First-principles data

Ca2MgZn4ON4 (P21/m) / DFT (r2SCAN) / formation enthalpy -0.89 eV atom⁻¹
Pt8Si3B (Cm), (012) surface / DFT (r2SCAN) / specific surface energy 1.59 J m-2
ordered CuGa0.5Al0.5O2 (P-3m1) / r²SCAN+U / net spin moment 0.00 Bohr magnetons per atom
CdIn7Ga2ON9 (Pmc21) / DFT (r2SCAN) / net spin moment 0.00 Bohr magnetons per atom
ThZr6Ni7In3PbBi3 (R3), temperature: 900, bands: hse06, doping: 19 / Boltzmann transport at a constant relaxation time (r²SCAN's bands fitted to HSE06's, with spin-orbit coupling) / thermopower at n = 10¹⁹ cm⁻³ and T = 900 K within the constant scattering time approximation -244 μV K⁻¹ / conductivity effective mass m*c for 10¹⁹ cm⁻³ n-type doping at 900 K 0.58 m₀ / electron Fermi-surface complexity factor (carrier density 10¹⁹ cm⁻³, T = 900 K) 2.9 / maximum n-type power factor at 900 K (τ = 10 fs) 39.6 μW/(cm K²) / best-axis power factor S²σ at optimal electron doping at 900 K for a relaxation time of 10 fs 42.9 μW/(cm K²) / n-type power factor anisotropy at 900 K (best-axis peak over worst-axis value at the same doping) 1.3
Zn7O6S (C2), temperature: 300 / hybrid DFT (HSE06) / κph at 300 K along the most thermally conductive direction, from the BTE at the HSE06 level 26.06 W/m-K / HSE06-BTE average κ_lat at 300 K with no isotope scattering 25.83 W/m-K / relative contribution of four-phonon processes to the scattering of heat-carrying modes at 300 K, from the Boltzmann transport equation with HSE06 8.2 % / MFP below which phonons contribute 50% of κ_lat at 300 K (HSE06, BTE) 207.5 nm / a-axis lattice thermal conductivity at 300 K (BTE, HSE06) 26.02 W/m-K / lattice contribution to the thermal conductivity along b at 300 K (Boltzmann transport, HSE06 hybrid functional) 24.29 W/m-K
Sn3O4 (P21/c) / r²SCAN+rVV10 / net spin moment 0.00 Bohr magnetons per atom
wurtzite LiF / HSEsol / average volume per atom 9.7 Å3/atom; vs observed: LiF (Fm-3m): volume = 8.17 Å³/atom (diffraction)
PbCdSiTe4 (Fdd2), temperature: 300 / Boltzmann equation in PET-MAD, on a structure that the potential relaxed and DFT didn't / directionally averaged lattice contribution to the thermal conductivity at 300 K (MLFF + BTE) 0.28 W/m-K / lattice thermal conductivity along the most conductive direction at 300 K from the Boltzmann transport equation with a machine-learned potential 0.33 W/m-K / smallest principal value of the MLIP-based BTE lattice thermal conductivity tensor at 300 K 0.25 W/m-K / ratio of maximum to minimum directional lattice thermal conductivity at 300 K from the Boltzmann transport equation with a machine learning interatomic potential 1.35 / direction-averaged LTC in the isotopically pure limit at 300 K (MLP-based phonon BTE) 0.29 W/m-K / MLIP-BTE average phonon linewidth normalized by frequency at 300 K 5.14 %
BaNiP2 (Pmma) / a fit to the RPA's screening (on r²SCAN's bands) / reciprocal screening length 1.22 Å⁻¹
AcZnIn (P63mc), (0001) surface plane / r²SCAN+rVV10 / specific surface energy 1.18 J m-2
Sc3AgN (Pm-3m), (110) surface plane / DFT (r2SCAN) / E_vac − EF 2.83 eV